Computed values

Crystal; Space group; Case; Method; Remark; Result; observed
ordered Hf0.5Ti0.5Si; P2_1/m, no. 11; shear strain of +2.25% between the [010] and [100] directions; PBE; -; calculated VBM–CBM gap 0.0 eV; -
nickel; -; -; optB86b-vdW; -; V/N 11 Å³/atom; volume 10.94 Å³/atom (293 K, diffraction)
Sn8C5Ge3; Pm, no. 6; at p = 10 GPa; LDA; -; calculated VBM–CBM gap 0.0 eV; -
K2Fe4GeO9; C2, no. 5; -; r2SCAN; -; calculated band gap on the k-point mesh, which may exceed the true gap (0 if below 0.1 eV) 1.43 eV; -
Ta2PdS6; C2/m, no. 12; -; PBE+D3(BJ); -; "a-axis length 11.58 Å; lattice parameter b 3.247 Å; c 9.842 Å; ρ_calc 6.532 g/cc; average nearest-neighbour interatomic distance 2.401 Å; ∠(a, c) of the conventional cell 114.8 deg"; a = 11.787, b = 3.272, c = 9.971 Å (diffraction, on the paper's own axes)
Au3Ag3In2Sn; P3m1, no. 156; -; vdW-DF-cx; -; N(E) within ~0.2 eV of EF 0.345 states/eV per atom; -
Bi2MnFeO6; R3, no. 146; -; PBE; -; V/N 13 Å³/atom; -
InGaB2N4; P-42m, no. 111; -; GW (G0W0@PBE); -; calculated minimum direct band gap 2.727 eV; -
ordered Ga0.5Al0.5Sb; Cm, no. 8; -; MACE-MPA-0+D3(BJ) (machine-learned potential); -; "shear modulus (VRH average) 25.98 GPa; polycrystalline Young's modulus (Hill) 67.78 GPa; ν (Hill average) 0.305; calculated Vickers hardness (empirical relation) 3.922 GPa; aggregate compressional wave velocity VP 4.339 km/s; vt (polycrystal) 2.300 km/s"; Ga0.5Al0.5Sb (alloy, F-43m): Knoop hardness 3.29 GPa (polycrystal)
ordered Sn0.5Ge0.5Se; -; nanosheet, uniaxial ΔL/L0 = +3.2% along the in-plane direction orthogonal to a shortest lattice vector; PBEsol; doubtful; E_vac − E_CBM 3.5 eV; -
TiVCN; P3m1, no. 156; at the lattice parameters of TiNbCN; PBEsol; -; "c-axis Drude plasma frequency 2.623 eV; ⟨ρλ⟩ (orientational average) 11.63 10⁻¹⁶ Ω m²; ρ0λ within the basal plane 10.12 10⁻¹⁶ Ω m²; ρλ along the c-axis 16.56 10⁻¹⁶ Ω m²"; -
PbSnO2; Pma2, no. 28; biaxially strained by -1% in the (001) plane; rev-vdW-DF2; -; "orientationally averaged effective hole mass (harmonic average) 1.220 m0; strain energy 1.498 meV per atom; ⟨σ∥⟩ (tension positive) -1.049 GPa"; -
TiNb2S4Se2; P-3m1, no. 164; -; r2SCAN+rVV10; -; N(E) within ~0.2 eV of EF 0.460 states/eV per atom; -
ordered CdS0.5Se0.5; R3m, no. 160; biaxially strained by +1.5% in the (0001) plane; Stillinger-Weber (force field); -; "strain energy 4.508 meV per atom; ⟨σ∥⟩ (tension positive) 1.799 GPa"; -
high-temperature clinoenstatite (MgSiO3); C2/c; -1% biaxial strain in the (010) plane; HSE06@PBE; -; calculated VBM–CBM gap 6.5 eV; unstrained MgSiO3 (enstatite, Pbca): band gap 8.8 eV (300 K, normal-incidence specular reflectance)
CuCdZn2O4; Pm; -; PBE; -; "N(E) within ~0.2 eV of EF 0.292 states/eV per atom; spin polarisation near the Fermi level -93.74 %; max. atomic spin moment ms 0.581 Bohr magnetons"; -
ReSTe; R3m; -; r2SCAN+D3(BJ); -; "a-axis length 3.273 Å; c 20.23 Å; ρ_calc 9.180 g/cc; average nearest-neighbour interatomic distance 2.492 Å"; -
HfSi5C6; P3m1, no. 156; -; MACE-MPA-0 (machine-learned potential); -; ΔEf -0.1 eV/atom; -
ScBN2; P3m1, no. 156; -; AM05; -; min. optical phonon freq. at Γ (imag. as negative) 192.8 cm⁻¹; -
HfMoTi2O8; C2/m, no. 12; -; WC; -; "N(E) within ~0.4 eV of EF 0.320 states/eV per atom; spin polarisation near the Fermi level 57.84 %; max. atomic spin moment ms 1.232 Bohr magnetons"; -
CdI2-type magnesium diiodide; -; biaxially strained by -1.2% in the (0001) plane; LDA; -; orientationally averaged effective hole mass (harmonic average) 0.655 m0; -
Rh5B4; P6_3/mmc, no. 194; at p = 10 GPa; PBE; doubtful; N(E) within ~0.4 eV of EF 0.320 states/eV per atom; -
W2MoO9; P-3m1; +2% biaxial strain in the (0001) plane; HSE06@PBE; -; calculated VBM–CBM gap 1.9 eV; -
MnFeNi2; Pmmm, no. 47; -; PBEsol; -; "N(E) within ~0.4 eV of EF 0.959 states/eV per atom; max. atomic spin moment ms 2.737 Bohr magnetons"; -